DFT results

When In4AlGaN6 (space group Pm) (+2% uniaxial strain along [100], other dimensions held) is calculated with GFN1-xTB (tight binding) (remark: without LO-TO splitting), the highest Γ-point phonon frequency is 471 1/cm.
When Y<sub>2</sub>GaAlC (space group P4/mmm, No. 123) is calculated with PBEsol (remark: without LO-TO splitting), the highest Γ-point phonon frequency is 829 1/cm.
When SnGe (space group C2/m, No. 12) is calculated with PBEsol (remark: without LO-TO splitting), the highest Γ-point phonon frequency is 258 1/cm.
When La<sub>3</sub>RuZn<sub>2</sub> (space group P4/mmm, No. 123) is calculated with HISS (remark: without LO-TO splitting), the highest Γ-point phonon frequency is 143 1/cm.
We ran PBEsol on Ga<sub>2</sub>MoWO<sub>8</sub>F<sub>2</sub> (space group P-4m2, No. 115) (remark: without LO-TO splitting) and found that its highest Γ-point phonon frequency is 1005 1/cm.
When MnP-type PtGe (space group Pnma) (+3% biaxial strain in the (001) plane, other dimensions held) is calculated with PET-OMat-S (machine-learned potential) (remark: without LO-TO splitting), the highest Γ-point phonon frequency is 220 1/cm.
When SbF<sub>3</sub> (space group Ama2, No. 40) (0.5 GPa) is calculated with PET-OMAD-S+D3(BJ) (machine-learned potential) (remark: without LO-TO splitting), the highest Γ-point phonon frequency is 535 1/cm.
When Ga<sub>2</sub>SeTe<sub>2</sub> (space group Imm2, No. 44) (2 GPa) is calculated with PBEsol (remark: without LO-TO splitting), the highest Γ-point phonon frequency is 266 1/cm.
When WMoO<sub>6</sub> (space group R3m, No. 160) is calculated with revPBE0 (remark: without LO-TO splitting), the highest Γ-point phonon frequency is 1084 1/cm.
When Cu<sub>4</sub>MnSe<sub>4</sub> (space group I-42m, No. 121) (16 GPa) is calculated with PET-OMat-S (machine-learned potential) (remark: without LO-TO splitting), the highest Γ-point phonon frequency is 303 1/cm.
We ran PET-OMat-S (machine-learned potential) on CoPd5 (space group P-62m) (remark: without LO-TO splitting) and found that its highest Γ-point phonon frequency is 215 1/cm.
We ran HSE06 on CaRhSi (space group P4/nmm) (remark: without LO-TO splitting) and found that its highest Γ-point phonon frequency is 355 1/cm.
We ran PBEsol on RuPdAs (space group F-43m, No. 216) (remark: without LO-TO splitting) and found that its highest Γ-point phonon frequency is 247 1/cm.
When MgScCu<sub>4</sub> (space group F-43m, No. 216) (+1% axial strain in the [111] direction) is calculated with PBEsol (remark: without LO-TO splitting), the highest Γ-point phonon frequency is 306 1/cm.
We ran r²SCAN on dhcp Pd (remark: without LO-TO splitting) and found that its highest Γ-point phonon frequency is 219 1/cm.
When CsRbAu<sub>2</sub>F<sub>8</sub> (space group Imm2, No. 44) is calculated with r²SCAN (remark: without LO-TO splitting), the highest Γ-point phonon frequency is 590 1/cm.
When CsK2Au3 (space group P4/mmm) is calculated with PET-OMat-S (machine-learned potential) (remark: without LO-TO splitting), the highest Γ-point phonon frequency is 130 1/cm.
When AlSnTe3 (space group P-31m) is calculated with rVV10 (remark: without LO-TO splitting), the highest Γ-point phonon frequency is 250 1/cm.
When ZrTi<sub>3</sub>S<sub>7</sub>Se (space group P3m1, No. 156) (cell parameters taken from ZrSn<sub>3</sub>S<sub>7</sub>Se) is calculated with rVV10 (remark: without LO-TO splitting), the highest Γ-point phonon frequency is 312 1/cm.
We ran MACE-MPA-0 (machine-learned potential) on rock-salt ScSe (space group Fm-3m) (+1% biaxial strain in the (001) plane) (remark: without LO-TO splitting) and found that its highest Γ-point phonon frequency is 195 1/cm.
When Ta2PdSi2 (space group Immm) (on the lattice of Zr2PdSi2) is calculated with PBEsol (remark: without LO-TO splitting), the highest Γ-point phonon frequency is 441 1/cm.
When rocksalt InN (biaxial ε<sub>∥</sub> = -1.6%, (110) plane) is calculated with r²SCAN (remark: without LO-TO splitting), the highest Γ-point phonon frequency is 340 1/cm. In experiments on InN (F-43m), the highest zone-centre phonon is 457 cm⁻¹ (film, Raman scattering).
We ran PBEsol on KAgZn3O4 (space group Cm) (+2.4% biaxial strain in the (010) plane) (remark: without LO-TO splitting) and found that its highest Γ-point phonon frequency is 557 1/cm.
We ran r²SCAN on K2Li2TiSe4 (space group C222) (+2.25% shear strain between [100] and [001]) (remark: without LO-TO splitting) and found that its highest Γ-point phonon frequency is 449 1/cm.
When rocksalt ZnO (space group Fm-3m, No. 225) (-0.5% axial strain in the [001] direction) is calculated with PET-OMat-S (machine-learned potential) (remark: without LO-TO splitting), the highest Γ-point phonon frequency is 228 1/cm. Measurements on ZnO (P63mc) find a highest zone-centre phonon of 552 cm⁻¹ (the silent B1 mode, at 10 K, by inelastic neutron scattering, on a single crystal).
When Ga2S2Se (space group Cc) (-2% biaxial strain in the (001) plane) is calculated with PET-OMat-S (machine-learned potential) (remark: without LO-TO splitting), the highest Γ-point phonon frequency is 380 1/cm.
We ran HSE06+D3 on InS (space group R-3m, No. 166) (remark: without LO-TO splitting) and found that its highest Γ-point phonon frequency is 297 1/cm. In experiments on InS (Pnnm), the highest zone-centre phonon is 317.6 cm⁻¹ (single crystal, 300 K, Raman scattering).
We ran AM05 on LiO (space group P42/mnm) (-0.8% uniaxial strain along [100]) (remark: without LO-TO splitting) and found that its highest Γ-point phonon frequency is 864 1/cm. When unstrained LiO (P63/mmc) is measured, the highest zone-centre phonon is 790 cm⁻¹ (powder, Raman).
When SbTe<sub>5</sub> (space group P2/m, No. 10) is calculated with r²SCAN (remark: without LO-TO splitting), the highest Γ-point phonon frequency is 146 1/cm.
We ran PET-OMAD-S+D3(BJ) (machine-learned potential) on Pb2CdI6 (space group P-31m) (-2.25% biaxial strain in the (0001) plane) (remark: without LO-TO splitting) and found that its highest Γ-point phonon frequency is 131 1/cm.
We ran PBEsol on In<sub>2</sub>Al<sub>3</sub>N<sub>5</sub> (space group R-3m, No. 166) (remark: without LO-TO splitting) and found that its highest Γ-point phonon frequency is 716 1/cm.
When monoclinic fergusonite LuNbO<sub>4</sub> (+2% equibiaxial strain in (001), other strain components zero) is calculated with PBEsol0+SOC (remark: without LO-TO splitting), the highest Γ-point phonon frequency is 823 1/cm.